First-principles data

crystal; space group; case; theory; result; experiment
L21 Co₂TaGa; -; -; DFT-r2SCAN; bulk modulus 219 GPa; -
monoclinic GaTe; -; -; r2SCAN+rVV10; "density ρ 5.38 g/cm3; E_compound − E_competing phases -87 meV per atom; E_coh per atom 3.18 eV per atom"; density 5.44 g/cm³ (monoclinic)
KLiBeO2; C2/c; -; DFT-r2SCAN; bulk modulus 87 GPa; -
TiFe₆Ge₆; P6/mmm; -; DFT-r2SCAN; "maximum magnetic moment on an individual atom 2.51 μ_B; magnetic polarization J 0.00 T; spin polarization ratio at the Fermi energy (absolute value) 0.00 %; magnetic energy difference ΔE = E_other − E_FM (lowest-energy other order) -31 meV per magnetic atom"; ordered moment 1.68 μB (for Fe, 2 K, powder neutron diffraction)
ReCo2; Fd-3m; (110) surface; DFT-r2SCAN; γ_surf 2.98 J/m^2; -
Hg₂ZnS₃ (310) surface; Cmc2₁; -; DFT-r2SCAN; γ_surf 0.29 J/m^2; -
In2Te; P-3m1; -; DFT-r2SCAN; "rigidity modulus 16 GPa; Young's modulus 41 GPa"; -
ZrTa₂C₃; P-3m1; double counting: fixed, bands: r2scan, kelvin: 600; r2SCAN+DMFT at 600 K with a fixed double counting; DMFT magnetic-ion character of the band-edge states (lesser of the two edge values, 0 if there is no gap or a broad band defines it) 0.00 %; -